Calculated properties

PtCoGeSi (Pm, #6), +1.5% (001) biaxial strain | PET-OMat-S (machine-learned potential) | cell volume per atom: 14.6 Å^3/atom
Pt3PdGeSi3 (Pm), -2.4% uniaxial strain along [010] | DFT-PBEsol | cell volume per atom: 15.1 Å^3/atom
IrPtNi2Si4 (Pm), -1% biaxial strain in the (100) plane | DFT-PBE | cell volume per atom: 13.6 Å^3/atom
TiZrS3O (Amm2) | DFT-PBE | cell volume per atom: 18.5 Å^3/atom
VMnLiF<sub>6</sub> (P4<sub>2</sub>nm, #102), -2.25% (110) biaxial strain | DFT-r2SCAN | cell volume per atom: 11.1 Å^3/atom; vs lab value: unstrained VMnLiF6 (P42nm): volume 11.72 Å³/atom (293 K, diffraction)
RbMg2AsSe (I-4m2), -0.5% biaxial strain in the (001) plane | DFT-PBEsol | cell volume per atom: 31.5 Å^3/atom
CoNi3Si8 (C2/m), +0.5% uniaxial strain along [010] | DFT-PBEsol | cell volume per atom: 12.8 Å^3/atom
3C-SiC (F-43m), -1.5% biaxial strain in the (111) plane | GFN1-xTB (tight binding) | cell volume per atom: 11.0 Å^3/atom; vs lab value: unstrained SiC (F-43m): volume 10.35 Å³/atom (diffraction)
cinnabar-type HgO, +0.75% (0001) biaxial strain | MACE-MPA-0+D3(BJ) (machine-learned potential) | cell volume per atom: 17.0 Å^3/atom; vs lab value: unstrained HgO (Imm2): volume 16.13 Å³/atom (diffraction)
cubic BaSnO3 (Pm-3m), +0.5% uniaxial strain along [111] | rigid-ion Morse (force field) | cell volume per atom: 14.1 Å^3/atom; vs lab value: unstrained BaSnO3 (Pm-3m): volume 13.87 Å³/atom (diffraction)
GaInPAs (R3m, #160), -1.5% (0001) biaxial strain | DFT (LDA) | cell volume per atom: 22.9 Å^3/atom
MgZnW2O8 (P2), -1.2% uniaxial strain along [001] | DFT-PBEsol | cell volume per atom: 10.9 Å^3/atom
AgKH<sub>2</sub>S<sub>2</sub> (P-4m2, #115), at 8 GPa | PET-OMat-S (machine-learned potential) | cell volume per atom: 15.5 Å^3/atom
Sn<sub>5</sub>Si<sub>7</sub> (Cm, #8), +1% (001) biaxial strain | DFT-r2SCAN | cell volume per atom: 26.1 Å^3/atom
wurtzite ZnS (P6<sub>3</sub>mc, #186), +2.4% (0001) biaxial strain | PBE+D3 | cell volume per atom: 20.1 Å^3/atom; vs lab value: unstrained ZnS (P63mc): volume 19.81 Å³/atom (diffraction)
B1 RbCl | DFT-PBE | cell volume per atom: 37.2 Å^3/atom; vs lab value: volume 35.63 Å³/atom (diffraction)
TiHfSr<sub>2</sub>O<sub>6</sub> (P4/mbm, #127) | DFT-PBEsol | cell volume per atom: 12.6 Å^3/atom
AlCuC<sub>2</sub>O<sub>6</sub> (R-3, #148), -1.5% (0001) biaxial strain | DFT-PBEsol | cell volume per atom: 8.9 Å^3/atom
Nb<sub>2</sub>Sc<sub>2</sub>CN<sub>3</sub> (R-3m, #166), -1% (0001) biaxial strain | DFT-PBEsol | cell volume per atom: 10.9 Å^3/atom
AuSmSi (P4/nmm, #129) | MACE-MPA-0 (machine-learned potential) | cell volume per atom: 21.9 Å^3/atom
Fe<sub>2</sub>CdSr<sub>3</sub>O<sub>6</sub> (C2/m, #12), -0.8% (100) biaxial strain | PET-OMat-S (machine-learned potential) | cell volume per atom: 14.8 Å^3/atom
FeMn (Pm-3m, #221) | WC | cell volume per atom: 10.8 Å^3/atom
Zr<sub>2</sub>HfLi (Pmm2, #25) | MACE-MPA-0 (machine-learned potential) | cell volume per atom: 21.5 Å^3/atom
SiGe (I2<sub>1</sub>2<sub>1</sub>2<sub>1</sub>, #24) | PET-OMAD-S (machine-learned potential) | cell volume per atom: 21.2 Å^3/atom